Computed values

formula; symmetry; system; theory; remark; result; measured
ordered In0.375Ga0.625As; #6; -; DFT-r2SCAN; -; "a-axis length 7.165 Å; lattice parameter b 4.118 Å; c lattice constant 13.67 Å"; -
In3GaAl4P8; P3m1; B substituting for Al (site 2 of 4), 1 in 12; DFT-r2SCAN; -; substitution energy 2.38 eV; -
Ga5P2Sb3; Imm2; (100) surface, 8.3 Å film; HLE16; -; E_vac − E_VBM 6.10 eV; -
Ti4TaRu3Al2; #99; neutral V_Ti center (site 4 of 4), 40-site supercell; r2SCAN+rVV10; -; DOS near E_F (about ±0.4 eV) 0.749 states/eV per atom; -
EuH2 (010); #62; d_slab = 5.4 Å; DFT-HSE06; -; calculated energy band gap 1.28 eV; bulk EuH2 (Pnma): band gap 1.85 eV (optical absorption)
Pd2Ni6N (111); #225; d_slab = 8.4 Å; DFT-HSE06; -; workfunction 5.13 eV; -
Cu2MoBr6; #148; nanosheet, 2 layers thick; HSE06+D3(BJ); -; maximum spin magnetic moment on a single atom 1.755 μ_B; -
B4PAs2Sb; #8; -; EV93; -; hole conductivity effective mass (directional harmonic mean) 0.253 m0; -
Sc2SbTe (11-20); #194; d_slab = 6.1 Å; DFT-r2SCAN; -; "average nearest-neighbor distance 2.818 Å; vertical distance between the film's topmost and bottommost nuclei 4.481 Å; minimum nearest-neighbour distance 2.786 Å"; -
Mo2RuNi; #139; -; DFT-PBEsol; -; wavenumber of the lowest-lying optical phonon at the Brillouin zone centre (negative if imaginary) 169.9 cm-1; -
Ir4CuAuZn6; #12; -; DFT-PBEsol; doubtful: it relaxed to a cell whose proportions differ from the given one's by over 8%; "DOS near E_F (about ±0.4 eV) 0.251 states/eV per atom; G_VRH 76.78 GPa; Young's modulus (Voigt–Reuss–Hill average) 204.3 GPa; highest phonon frequency at q = 0 for the cell used in the calculation 251.9 cm-1; alloy formation enthalpy from the Cmmm parent compounds Ir2AuZn3 and Ir2CuZn3 3.679 meV/atom; ν_H 0.331"; -
BaRhCu2; -; (11-20) film, about 8 Å thick (on the ordered crystal's own axes), with Ag for the outermost Cu; DFT-r2SCAN; -; DOS near E_F (about ±0.2 eV) 0.555 states/eV per atom; -